Simulation summary

Compound & Symmetry & Case & experiment & Functional & Remark & Result \\
\hline
ordered AlP$_{0.75}$As$_{0.25}$ & Cm & - & - & SevenNet-0 (machine-learned potential) & - & formation energy -0.61 eV/atom \\
SnIn$_{2}$Ag$_{4}$Sb & Pmm2 & at 1.5 GPa & - & PBE+D3 & - & volume 21.5 Å³/atom \\
Cu$_{7}$NaO$_{4}$ & C2/m & - & - & PBEsol & - & lowest optical phonon at the zone centre (negative if imaginary) 31.67 cm⁻¹ \\
tetragonal NbLaO$_{4}$ & - & at 3 GPa & NbLaO4 (C2/c): highest zone-centre phonon 803 cm⁻¹ (at room temperature, by Raman spectroscopy, on a polycrystal) & PBE & without LO-TO splitting & highest zone-center phonon frequency 790 cm-1 \\
BIn$_{2}$N$_{3}$ & P3m1 & - & - & PBE & - & mean electron effective mass 0.08 m_e \\
Nb$_{2}$ZrHfO$_{8}$ & Pm & - & - & PBE & doubtful: it includes the strain energy of another functional's geometry & formation energy -2.88 eV/atom \\
CsO & Immm & - & volume 26.11 Å³/atom (diffraction) & PBEsol & - & volume 25.4 Å³/atom \\
MnFeCl4 & - & sheet & - & PBEsol+U & - & largest spin moment on one atom 4.599 μB \\